Simulation summary

DFT-r2SCAN predicts that monoclinic Ag<sub>2</sub>In<sub>4</sub>Se<sub>7</sub> (C2) has a net magnetic moment of 0.00 μB/atom.

DFT-HSE06 gives tetragonal MgZn<sub>2</sub>As<sub>2</sub> (P4<sub>2</sub>/nmc) a computed least direct gap of 1.28 eV.

Boltzmann equation in r2SCAN predicts that tetragonal ZnGaAlHfN<sub>4</sub> (I-4) (temperature: 300) has a mean lattice thermal conductivity in r2SCAN at 300 K of 31.0 W/(m K), a lattice thermal conductivity in its worst direction at 300 K by the Boltzmann equation in r2SCAN of 29.05 W/(m K), a ratio of the best direction's lattice thermal conductivity to the worst's at 300 K by the Boltzmann equation in r2SCAN of 1.10, a mean width of the phonons, as a share of their frequency, at 300 K by the Boltzmann equation in r2SCAN of 0.61 % and a share of the lattice thermal conductivity that is tunnelling between modes at 300 K by the Boltzmann equation in r2SCAN of 0.31 %.

DFT-r2SCAN predicts that Zr2As3Se (P4mm) (spin-orbit: if heavy) has a phonon-limited resistivity at 300 K along the best direction in r2SCAN, with any correction for spin-orbit coupling of 14.44 μΩ cm, a ratio of the highest to the lowest resistivity by direction in r2SCAN, with any correction for spin-orbit coupling of 16.54, a phonon-limited resistivity at 77 K by Ziman's formula in r2SCAN, with any correction for spin-orbit coupling of 3.09 μΩ cm, a rise of the phonon-limited resistivity with temperature at 300 K in r2SCAN, with any correction for spin-orbit coupling of 0.364 % per K, a Drude lifetime of the electrons at 300 K in r2SCAN, with any correction for spin-orbit coupling of 10.1 fs and a plasma energy in r2SCAN, with any correction for spin-orbit coupling of 4.81 eV.

PBEsol+U, of the electrons alone, at long wavelengths gives K6MnZrTiO4F8 (C2/m) a refractive index of 1.733 and a birefringence of 0.276.

DFT-r2SCAN predicts that the (110) surface of cubic MnCo<sub>7</sub> (Fm-3m) has a surface energy of 2.63 J/m2.

r2SCAN+rVV10 predicts that trigonal Na<sub>3</sub>C<sub>4</sub>S (P3m1) has a shear modulus of 32 GPa and a Young's modulus of 80 GPa.

r2SCAN+rVV10 predicts that orthorhombic HfIrAs (Pnma) has a density of 15.26 g/cm³, an energy above competing phases of 95 meV/atom, a cohesive energy of 6.69 eV/atom and a states at Fermi level of 0.12 per eV per atom.

Eliashberg theory (on r2SCAN's linear response, with PBEsol's spin-orbit correction) predicts that orthorhombic HfTa<sub>2</sub>C<sub>3</sub> (Immm) has a coherence length without defects in r2SCAN, with any correction for spin-orbit coupling of 126 nm, a product of λ and the phonons' mean square energy in r2SCAN, with any correction for spin-orbit coupling of 1170 meV² and a logarithmic mean energy of the phonons that couple in r2SCAN, with any correction for spin-orbit coupling of 23.9 meV.

DFT-r2SCAN gives tetragonal Sc<sub>4</sub>Hf<sub>2</sub>Tc<sub>3</sub>Al<sub>3</sub> (P4/mmm) a density of 6.94 g/cm³, an energy above competing phases of 43 meV/atom, a cohesive energy of 5.32 eV/atom and a states at Fermi level of 0.71 per eV per atom.

DFT-r2SCAN predicts that moganite (silicon(IV) oxide) has a volume of 12.7 Å³/atom. As measured, SiO2 (C2/c) has a volume of 12.67 Å³/atom (298 K, diffraction).

DFT-PBEsol predicts that the (10-13) surface of trigonal Ti<sub>2</sub>VMo<sub>2</sub>C<sub>4</sub> (P-3m1) has a surface energy of 1.92 J/m2.

r2SCAN+rVV10 gives tetragonal Mo<sub>3</sub>Sb<sub>5</sub>Te<sub>2</sub> (I4/mmm) a shear modulus of 86 GPa and a Young's modulus of 209 GPa.

r2SCAN+rVV10 predicts that trigonal NaPrSnSe<sub>3</sub> (P3m1) has a density of 5.19 g/cm³ and an energy above competing phases of 40 meV/atom.

DFT-r2SCAN predicts that cubic LaMn<sub>7</sub>O<sub>12</sub> has a volume of 10.4 Å³/atom.

perturbation theory (r2SCAN) predicts that Ba3BN3 (P212121) (temperature: 900, bands: hse06, carriers: electrons, doping: 19) has an electronic permittivity, as AMSET was given it of 5.5.

r2SCAN+rVV10 predicts that the (10-1) surface of monoclinic ScV<sub>3</sub>O<sub>9</sub> (C2/c) has an ionization energy of 8.24 eV.

DFT-r2SCAN predicts that hexagonal TiMoC<sub>2</sub> (P6<sub>3</sub>/mmc) has a bulk modulus of 317 GPa.

G₀W₀@r2SCAN (with r2SCAN's spin-orbit coupling added) gives trigonal ordered Ga<sub>0.5</sub>Al<sub>0.5</sub>N (P3m1) a computed least direct gap by G0W0 with spin-orbit coupling of 4.69 eV and a computed excess of the least direct gap over the band gap by G0W0 with spin-orbit coupling of 0.00 eV.

DFT-r2SCAN gives tetragonal HfGa<sub>2</sub>Al (P4/mmm) a spin polarisation of the current, negative for the minority spin of 0.00 %, a lowest plasma frequency of any direction of 7.28 eV, a highest plasma frequency of any direction of 7.76 eV, a resistivity times mean free path of 9.2 10⁻¹⁶ Ω m², a resistivity times mean free path, along the best axis of 8.9 10⁻¹⁶ Ω m² and a resistivity times mean free path, along the worst axis of 10.0 10⁻¹⁶ Ω m².

DFT-r2SCAN gives the (11-23) surface of rhombohedral Zr<sub>5</sub>Ti<sub>3</sub>Tc (R3) a surface energy of 1.83 J/m2.

DFT-r2SCAN predicts that the (10-13) surface of Zr3BeB5 (P-6m2) has a surface energy of 2.77 J/m2.

r2SCAN+rVV10 predicts that the (101) surface of orthorhombic oxygen difluoride (OF<sub>2</sub>) (Imm2) has a surface energy of 0.08 J/m2.

a fit to the RPA's screening (on r2SCAN's bands) gives Zn10Ni3O16 (C2/m) an inverse range of the screening of 1.38 Å⁻¹.